Crystal, Space group, Case, observed, Functional, Remark, Result
hexagonal Co3Mn, No. 187, -, -, BEEF-vdW, doubtful, E_form 0.06 eV per atom
hexagonal Ni3Sb, No. 194, at 20 gigapascals, -, DFT-r2SCAN, -, calculated E_g 0.00 eV
trigonal nickel perrhenate, No. 147, parallel (FM) spin order, "NiRe2O8 (P-3): a = 5.67 Å (powder, X-ray diffraction)", rev-vdW-DF2, -, cell length a 5.682 Å; length of lattice vector c 6.079 Å; crystal density 5.462 g cm⁻³; average nearest-neighbour interatomic distance 1.772 Å
orthorhombic Pt2Pd3Ni3, No. 47, -, -, DFT-r2SCAN, doubtful; without LO-TO splitting, highest-frequency Γ mode without LO–TO splitting 244 cm^-1
hcp ruthenium metal, No. 194, -0.8% equibiaxial strain in (0001), -, DFT (LDA), -, D(E) averaged from about 0.2 eV below to about 0.2 eV above E_F 0.736 states/eV per atom; mean Fermi velocity ⟨v_F⟩ 7.377 10⁵ m/s; strain energy per atom 3.948 meV/atom; mean in-plane stress (negative in compression) -6.285 GPa
PbCd4Se5, Imm2, -, -, DFT-PBEsol, -, mean atomic volume 30.1 Å^3/atom
orthorhombic CaCu2O3, No. 59, uniaxially strained by +1.5% along [100], -, HISS, -, mean atomic volume 12.2 Å^3/atom
hexagonal KScS2, No. 194, -, -, MACE-MPA-0 (machine-learned potential), -, bulk modulus K 48 GPa